tungsten ditelluride in P63mc; rev-vdW-DF2; formation energy 0.13 eV per atom; vs measured: WTe2 (Pmn21): formation enthalpy -38 kJ/mol (single crystal, 298.15 K, fluorine combustion calorimetry)
K2MgGeS4 in I-42m; PET-MAD-S 1.6 (machine-learned potential); bulk modulus 29 GPa
CaZr2Mo in P4/mmm; revTPSS; volume 24.5 Å³ per atom
SnGeBi4Se8, sheet, +4% biaxial strain in its plane; r²SCAN+D3(BJ); mean distance to the nearest neighbour 2.847 Å; height between the outermost atoms 10.41 Å; shortest distance from Bi to its first shell of neighbours 2.864 Å; longest distance from Bi to its first shell of neighbours 3.114 Å
BaMg2LaFe in Imma, C2/m order; PET-OMat-S (machine-learned potential); energy relative to the P4/mmm order 71.28 meV/atom
InGaCl6 in C2; DFT (LDA) (remark: without LO-TO splitting); highest zone-center phonon 303 cm⁻¹
In3AlP2Sb2 in P3m1; PET-OMAD-S (machine-learned potential); elastic constant C44 18.84 GPa; Poisson's ratio (Hill average) 0.326; Vickers hardness (empirical estimate) 3.128 GPa; longitudinal speed of sound in a polycrystal 4.018 km/s; transverse speed of sound in a polycrystal 2.042 km/s; elastic Debye temperature 223.6 K
epsilon-Cu3Sn in Pmmn, +1.2% uniaxial strain along [010]; DFT-PBEsol; volume 13.9 Å³ per atom; vs measured: unstrained Cu3Sn (Pmmn): volume 14.05 Å³/atom (diffraction)
Pd3Sb2Sn3 in R-3m; PET-OMAD-S (machine-learned potential); volume 21.1 Å³ per atom
YPd5Al4 in P4/mmm; DFT (r2SCAN); formation energy -0.88 eV per atom
SbAl4BAs6 in P3m1; OFR2; calculated band gap 0.00 eV
AuAlGeSe4 in I-4; DFT (r2SCAN) (remark: without LO-TO splitting); highest zone-center phonon 358 cm⁻¹
PtTaF6 in Fm-3m; r²SCAN+rVV10; formation energy -2.36 eV per atom
MgGa2Te4 in Fmm2; HSE12; median energy of the optical transitions 5.292 eV
VZn5Ag2 in I4/mmm; hybrid DFT (HSE06); calculated band gap 0.00 eV
NaAgZn2F6 in P4/mmm; DFT-PBEsol; formation energy -2.06 eV per atom
V2CSb in P63/mmc; r²SCAN+D3(BJ)-ATM; volume 13.4 Å³ per atom
TaRuCoGa in F-43m, -1% biaxial strain in the (111) plane; hybrid DFT (HSE06); density of states within about 0.2 eV of the Fermi level 0.241 states/eV per atom; spin polarisation near the Fermi level 99.79 %; largest spin moment on one atom 1.469 μB
Mg3Sn3Se4Te2 in C2/m; rMS-RPBEl (remark: doubtful: it includes the strain energy of another functional's geometry); formation energy -0.62 eV per atom
C8H6N2O2S4 in P-1, at 0.5 GPa; SevenNet-l3i5+D3(BJ) (machine-learned potential); volume 11.9 Å³ per atom; vs measured: C8H6N2O2S4 (P-1) at ambient pressure: volume 12.81 Å³/atom (298 K, diffraction)
Mo3Co2Cu3 in R32; SCAN (remark: doubtful: a missing or small moment may come from starting with too little spin, or none); density of states within about 0.2 eV of the Fermi level 0.948 states/eV per atom
cubic cesium lead bromide, -3% uniaxial strain along [001]; DFT (r2SCAN); electron effective mass 0.22 electron masses
Mn5CoNi in R3m, -2% biaxial strain in the (0001) plane; r²SCAN+rVV10; calculated band gap 0.00 eV
MoTi4N5 in I4/mmm; DFT-PBEsol; formation energy -1.60 eV per atom
W2Zr3C5 in R-3m; PET-OMAD-S (machine-learned potential); volume 11.6 Å³ per atom
C15H26O3S in P1; MGGAC (remark: doubtful); hole mass (harmonic mean over directions) 4.643 m_e
Mn2CoGe in F-43m, at 4 GPa; hybrid DFT (HSE06) (remark: doubtful: the run may have ended in a false, metastable or unconverged electronic or spin state); magnetic moment 2.25 μB per atom; vs measured: Mn2CoGe (F-43m) at ambient pressure: saturation moment per atom 0.7475 μB (polycrystal, 5 K, SQUID)
SrCaAu2Pb2 in P-3m1; PET-OMat-S (machine-learned potential); shear modulus (Hill average) 19.70 GPa; Young's modulus (Hill average) 50.55 GPa; elastic constant C11 89.71 GPa; elastic constant C12 42.73 GPa; elastic constant C13 17.11 GPa; elastic constant C33 46.62 GPa
Ta7Mo in P4/mmm, -1% biaxial strain in the (001) plane; EAM (force field); volume 17.5 Å³ per atom
Cu2ZnSnS4 in Pmn21; SCAN+rVV10 (remark: doubtful: it includes the strain energy of another functional's geometry); formation energy -0.58 eV per atom; vs measured: Cu2ZnSnS4 (I-4): formation enthalpy -0.606 eV per atom (at 298 K, by reaction calorimetry from simple sulphides)
TaMn2Ga in Fm-3m; DFT-PBEsol; volume 12.9 Å³ per atom
Ba3Mg4Zn2Sb6 in P31m; hybrid DFT (HSE06); electron effective mass 0.30 electron masses